Computed values

N2SeS2O2 [C2/c], at 0.5 GPa; HSE06+D3(BJ); calculated band gap 2.41 eV
palmierite-type strontium orthovanadate; LC-ωPBE; calculated band gap 10.82 eV; vs measured: band gap 3.45 eV (powder, 295 K, UV-visible diffuse reflectance)
TiWC2 [R3m]; HSE06; calculated band gap 0.00 eV
Ca2Sr2AsS2Cl [Imm2]; r2SCANh; calculated band gap 1.97 eV
LaMnSbO6 [P312], -1% biaxial strain in the (10-10) plane; mTASK; calculated band gap 2.63 eV
AgPt2Ti [I4/mmm]; HSE06; calculated band gap 0.00 eV
Rh2BaGeAs [I4mm], (001) plane strained biaxially by +1.5%; LDA; calculated band gap 0.00 eV
CaAl2Si2-type Mg2BaAs2; N12; calculated band gap 1.00 eV